(010) PtNiGe2 surface (P2_1/c), 14.8 Å thin film by r2SCAN meta-GGA → density of states within about 0.2 eV of the Fermi energy 0.360 states/eV per atom
(100) HfTiSi2 surface (Pmn2_1), 7.4 Å thin film by DFT (PBEsol) → work function 3.83 eV
(11-20) Ga2AlAs3 surface (P3m1), 8.1 Å thin film by DFT (PBE) → conduction band minimum below the vacuum level 3.99 eV
(11-20) InGaAlAs3 surface (P3m1), 6.2 Å thin film by PET-MAD-S 1.6+D3(BJ) (machine-learned potential) → surface energy σ 0.84 J m⁻²
(010) TiTa surface (Cmmm), 6.9 Å thin film by EAM (force field) → surface energy σ 1.66 J m⁻²
(10-11) germanium triphosphide surface (R-3m), 10.3 Å thin film by DFT (PBE) (remark: doubtful: it includes the strain energy of another functional's geometry) → surface energy σ 0.43 J m⁻²
(11-20) tantalum monophosphide surface (P-6m2), 16.4 Å thin film by SCAN → work function 4.18 eV
Al2B3As4P (Cm) by DFT (PBEsol) → volume per atom 16.5 Å^3/atom
MgZn2O3 (Cm) by r2SCAN meta-GGA (remark: doubtful: it includes the strain energy of another functional's geometry) → E_form -2.04 eV per atom
(001) NaBiO2 surface (C2/c), 7.2 Å thin film by DFT (PBE) → conduction band minimum below the vacuum level 3.02 eV
La2TiMoN4 (P-6m2), neutral C_i center, 32-site supercell by r2SCAN meta-GGA → density of states within about 0.4 eV of the Fermi energy 0.274 states/eV per atom
2H-tungsten(IV) telluride by vdW-DF-cx → computed E_gap 0.84 eV [experiment: WTe2 (6-layer polytype, Pmn21): band gap 0.03 eV (film, doped, 2 layers, 10 K, ARPES)]
barium metatitanate (Pm), neutral Va_Ti center, 30-atom supercell, referenced to the pure elements by MACE-MPA-0 (machine-learned potential) → formation enthalpy 13.47 eV
YScTa2O8 (P2), neutral O interstitial, 24-atom cell by DFT (PBE) → computed widest band gap in the vicinity of the Fermi level 3.699 eV, computed energy separation between the highest filled and lowest empty states 3.699 eV
(110) SnGe surface (F-43m), 4.3 Å layer with hydrogen surface passivation by vdW-DF-cx → computed smallest direct gap 1.794 eV
GaAl4P5 (Cm) by DFT (PBE) → unit cell dimension a 6.744 Å, unit cell dimension b 3.893 Å, c lattice constant 16.05 Å
(10-10) Al5GaN6 surface (P31m), 14.1 Å thin film by HSE06@PBE → conduction band minimum below the vacuum level 2.53 eV
Ga2Al2As3P (Pm) by DFT (PBEsol) → E_form -0.40 eV per atom
Mo3Al3SiGe2 (C2) by DFT (PBEsol) → E_form -0.36 eV per atom
WMoC (Pna2_1) by r2SCAN meta-GGA (remark: doubtful: it includes the strain energy of another functional's geometry) → E_form -0.13 eV per atom
InAlSb2 (I-42d), neutral Al_Sb center, 32-atom supercell, referenced to the pure elements by DFT (PBEsol) (remark: doubtful) → formation enthalpy 1.75 eV
HfSnO4 (P-3m1), Cl_O center (next to 3 Sn), 1 out of 16 by DFT (PBEsol) (remark: doubtful: it includes the strain energy of another functional's geometry) → substitution energy 2.02 eV
clinocervantite (antimony dioxide), (100) surface, 8.7 Å thin film by HSE06 hybrid DFT (remark: doubtful: the k-mesh, or the interpolation on it, may be too coarse) → work function 7.80 eV
MgZn4O5 (Cm), Al_Zn center (site 3 of 4), 1 out of 12 by PBEsol+D3(BJ) → computed widest band gap in the vicinity of the Fermi level 1.279 eV, computed energy separation between the highest filled and lowest empty states 0.000 eV [experiment: Mg0.2Zn0.8O (wurtzite, P63mc): band gap 3.58 eV (film, 300 K, UV-Vis transmittance and reflectance)]
SnGe2O6 (C2/c) by revTPSS → computed E_gap 2.31 eV
lithium metaborate (P2_1/c), N_O center (4-fold site), 1 out of 16 by r2SCAN meta-GGA → unit cell dimension a 5.839 Å, unit cell dimension b 4.358 Å, c lattice constant 6.449 Å, mean separation between the doped site and its nearest neighbour (NN) 1.387 Å, relative variation of the volume per atom 1.787 %
ScIn3O6 (R3) by DFT (PBE) → bulk modulus 156 GPa
Cu3VSe2S2 (Cmm2) by DFT (PBEsol) → ρ_calc 4.844 g cm⁻³, ⟨dNN⟩ 2.259 Å, unit cell dimension a 7.519 Å, unit cell dimension b 7.809 Å, c lattice constant 5.414 Å, average distance d_avg from Se to the 4 nearest atoms 2.381 Å
rock-salt HfC (Fm-3m), (110) surface, 8.1 Å film by DFT (PBEsol) → density of states within about 0.2 eV of the Fermi energy 0.420 states/eV per atom
Sn3SSe2 (P-3m1), (10-10) surface, 3.6 Å film by MACE-MPA-0 (machine-learned potential) → surface energy σ 0.35 J m⁻²
(100) Hf3Ge2 surface (P4/mbm), 14.2 Å thin film by DFT (PBEsol) → computed E_gap 0.00 eV [experiment: bulk Hf3Ge2 (P4/mbm): band gap 0 eV (metallic, no gap)]
(010) SrPb surface (Cmcm), 18.6 Å thin film by DFT (PBE) → work function 2.37 eV